First-principles data

We ran r²SCAN+rVV10 on K3Au3Bi2 in C2/m and found that its cell volume per atom is 32.9 Å³/atom.
When ordered Sr₀.₅Ca₀.₅Ru₂As₂ in C2/m is calculated with r2SCAN, the cell volume per atom is 18.9 Å³/atom.
When NaLu₃ZnO₆ in R3̄c is calculated with r²SCANh, the cell volume per atom is 11.5 Å³/atom.
When Cs2LiMnCl6 in I4/mmm is calculated with r²SCAN+U+rVV10, the cell volume per atom is 25.8 Å³/atom.
We ran r2SCAN on GdNiSi in Pnma and found that its cell volume per atom is 17.2 Å³/atom.
We ran r2SCAN on chalcopyrite copper gallium diselenide and found that its cell volume per atom is 21.8 Å³/atom. Experimentally, CuGaSe2 (I-42d) has a volume of 21.76 Å³/atom (293 K, diffraction).
When LiPdGa₂ in Fm3̄m is calculated with r2SCAN, the cell volume per atom is 14.3 Å³/atom. Experiment gives LiPdGa2 (Fm-3m) a volume of 13.87 Å³/atom (diffraction).
When LiBF4 in P3121 is calculated with r2SCAN, the cell volume per atom is 12.2 Å³/atom. As measured, it has a volume of 12.67 Å³/atom (200 K, diffraction).
When YBC in Cmcm is calculated with rev-vdW-DF2, the cell volume per atom is 12.8 Å³/atom.
We ran r2SCAN on ordered Ba₀.₅Sr₀.₅ZrO₃ in P4/mmm and found that its cell volume per atom is 14.6 Å³/atom.
When RbAl2TaTe6 in P1 is calculated with r²SCAN+rVV10, the cell volume per atom is 35.9 Å³/atom.
When ordered RbI₀.₈Br₀.₂ in I4/m is calculated with r²SCAN+rVV10, the cell volume per atom is 47.0 Å³/atom.
When Mn₅Se₄Br₂ in C2 is calculated with r²SCAN+rVV10, the cell volume per atom is 25.2 Å³/atom.
We ran r²SCAN+rVV10 on Hf₆B₃Te₄ in R3̄m and found that its cell volume per atom is 20.0 Å³/atom.
We ran PBE on sodium hydroxide in Cmc2₁ and found that its cell volume per atom is 10.5 Å³/atom. Experiment gives NaOH (P21/m) a volume of 10.98 Å³/atom (diffraction).
We ran r2SCAN on ZrFeNi4 in F-43m and found that its cell volume per atom is 12.5 Å³/atom.